Simulation summary

Task: estimate the DFT-r2SCAN result for EuAgSF (P4/nmm).
Answer: transverse elastic wave velocity in the polycrystal 2.086 km s⁻¹ and Θ_D (elastic) 263.1 K

Q: What does r2SCAN+D3(BJ) give for GeAlSbSe (P3m1) (remark: doubtful)?
A: The harmonic average of the effective mass of holes over crystal directions is 0.252 m0.

Q: What does MS-B86bl give for NiPtAu8 (P4/m)?
A: The cell volume per atom is 16.2 Å^3/atom.

Task: estimate the DFT-PBEsol result for Li2SrI4 (C2/m).
Answer: bulk modulus K 11 GPa

Q: What does r2SCAN0 give for Ca4BiTeSBr (I-4m2)?
A: The cell volume per atom is 29.9 Å^3/atom.

Task: estimate the r2SCAN+SOC result for HfWN2 (P-6m2).
Answer: cell volume per atom 12.5 Å^3/atom

Q: What does SCAN+rVV10 give for Mo4AlSnC2 (P-6m2) (in the unit cell of Nb4AlSnC2)?
A: The density of electronic states g(E) within roughly 0.2 eV on either side of the Fermi level is 0.711 states/eV per atom.

Q: What does DFT-PBEsol give for Zr3CuAu2Ga3Sn3 (P-1)?
A: The bulk modulus K is 118 GPa.

Task: estimate the B3PW91 result for CsKPdCl4 (Pmmm) ((001) biaxial strain, ε_∥ = +3%, ε_⊥ = 0).
Answer: calculated lowest direct band-gap energy E_dir 3.580 eV

Q: What does DFT-PBEsol give for In2Al3As3Sb2 (Imm2)?
A: The harmonic average of the effective mass of holes over crystal directions is 0.102 m0, the Voigt–Reuss–Hill shear modulus is 28.97 GPa, the Young's modulus (Voigt–Reuss–Hill average) is 74.45 GPa, the Poisson's ratio ν_H in the Hill approximation is 0.285 and the hardness (Vickers, empirical estimate) is 4.374 GPa.

Q: What does DFT-r2SCAN give for Al2S3 (aluminium sulfide) (I4_1md)?
A: The highest Γ-point phonon frequency of the simulation cell is 541.8 cm-1.

Q: What does WC give for ScGaAl2N4 (P-42m) (-1.5% uniaxial strain along [001])?
A: The cell volume per atom is 11.7 Å^3/atom.

Q: What does DFT-PBEsol give for Hf2Ti3MoN6 (P-3m1) (remark: without LO-TO splitting)?
A: The ω_max(Γ) is 570 cm-1.

Q: What does DFT-r2SCAN give for ScAu4 (I4/m)?
A: The cell volume per atom is 17.7 Å^3/atom.

Q: What does r2SCANh give for YSc2AlN4 (Cmmm) (+1.2% biaxial strain in the (010) plane)?
A: The calculated band gap is 1.27 eV.

Task: estimate the AM05 result for Mg2Zn3S3Te2 (R3m) (+2% uniaxial strain along [1-100]).
Answer: cell volume per atom 24.9 Å^3/atom

Q: What does DFT (LDA) give for TaAu (Cmme) (remark: doubtful: it includes the strain energy of another functional's geometry)?
A: The ΔH_f is -0.09 eV per atom.

Task: estimate the HSE06+BSE result for H2AlCl5 (P1).
Answer: binding energy of the lowest Q = 0 exciton 1.969 eV, energy of the lowest optically active exciton 5.379 eV and refractive index n at 589 nm with electron-hole interaction 1.709

Task: estimate the PET-MAD-S 1.6 (machine-learned potential) result for MgTiCu4 (F-43m).
Answer: lowest ω_opt(Γ) (< 0 if imaginary) 103.6 cm-1

Task: estimate the DFT-HSE06 result for Al4PAsSb2 (Amm2).
Answer: cell volume per atom 25.3 Å^3/atom

Task: estimate the DFT-HSE06 result for KNa4Br5 (R-3m) (in the unit cell of KNa4Cl5).
Answer: calculated band gap 5.86 eV

Q: What does r2SCAN+D3(BJ) give for Cd4ZnS4Se (R3m)?
A: The orientationally averaged electronic relative permittivity ε_r,∞ is 5.689 and the isotropically averaged refractive index n(λ → ∞) is 2.385.

Q: What does DFT-r2SCAN give for ScZrMo4 (F-43m)?
A: The cell volume per atom is 18.1 Å^3/atom.

Task: estimate the TASK result for Ga2AlB2N5 (R3m).
Answer: effective mass of electrons 0.41 m0

Q: What does DFT-HSE06 give for TaCo3Al2 (P4/mmm)?
A: The calculated band gap is 0.00 eV.

Q: What does DFT-r2SCAN give for BaO3 (Aea2) (P = 7.5 GPa) (remark: without LO-TO splitting)?
A: The ω_max(Γ) is 948 cm-1.

Experimentally, unstrained Ba2OTe (P4/nmm) has a band gap of 2.93 eV (single crystal, optical absorption edge).
Q: What does LDA+SOC give for Ba2OTe (P4/nmm) (under +1.5% shear between [001] and [100])?
A: The calculated lowest direct band-gap energy E_dir is 1.430 eV.

Task: estimate the DFT-HSE06 result for Al2HF5 (C2).
Answer: calculated band gap 8.65 eV

Q: What does PET-OMat-S (machine-learned potential) give for ZrMo5 (P4/mmm)?
A: The lowest ω_opt(Γ) (< 0 if imaginary) is 92.62 cm-1.

Q: What does rVV10 give for HfZrSe2Te2 (P-3m1)?
A: The calculated band gap is 0.00 eV.

Task: estimate the DFT-r2SCAN result for CaIn2PbCl6 (R3).
Answer: effective mass of electrons 1.30 m0

Q: What does DFT-PBEsol give for HfZr3 (Pmm2)?
A: The density of electronic states g(E) within roughly 0.2 eV on either side of the Fermi level is 1.041 states/eV per atom, the direction-averaged Drude plasma frequency is 3.954 eV and the product of resistivity and electron mean free path, averaged over directions is 13.72 10⁻¹⁶ Ω m².